DFT results

Q: What does HISS give for monoclinic BaSrAu2Si4P6 (space group Pm, monoclinic)?
A: The hole mass (harmonic mean over directions) is 0.386 m_e, the shear modulus (Hill average) is 23.15 GPa, the Young's modulus (Hill average) is 59.41 GPa, the highest zone-centre vibration of the computed cell is 539.1 cm⁻¹, the energy of mixing from BaAuSi2P3 and SrAuSi2P3 in the P21/m structure is 2.462 meV/atom and the Poisson's ratio (Hill average) is 0.283.

Task: estimate the SCAN+rVV10 result for hexagonal Zr3PdPtNiAl3 (space group P-6, hexagonal) (remark: doubtful: it includes the strain energy of another functional's geometry).
Answer: formation energy -1.00 eV/atom

Q: What does PBEsol give for ScAuAg (space group I4mm) (+1% uniaxial strain along [110]) (remark: without LO-TO splitting)?
A: The highest zone-center phonon frequency is 224 cm-1.

Q: What does r²SCAN give for 8H-zinc sulphide (space group P63mc, hexagonal) ((10-10) plane strained biaxially by -2.4%) (remark: without LO-TO splitting)?
A: The highest zone-center phonon frequency is 356 cm-1.
When unstrained ZnS (F-43m) is measured, the highest zone-centre phonon is 276.9 cm⁻¹ (inelastic neutron scattering at room temperature).

Task: estimate the revPBE0 result for HfNH (space group F-43m).
Answer: calculated band gap 3.77 eV

Q: What does OFR2 give for tetragonal Si5C (space group I-4m2, tetragonal) (at the lattice parameters of Ge5C)?
A: The density of states within about 0.2 eV of the Fermi level is 0.028 states/eV per atom.

Task: estimate the PBEsol result for Sr2ZrAlO6 (space group Fm-3m).
Answer: Poisson's ratio (Hill average) 0.271, longitudinal speed of sound in a polycrystal 7.290 km/s, transverse speed of sound in a polycrystal 4.085 km/s and elastic Debye temperature 585.5 K

Task: estimate the PBEsol result for trigonal Cs2InScS4 (space group P-3m1, trigonal).
Answer: calculated smallest direct gap 1.985 eV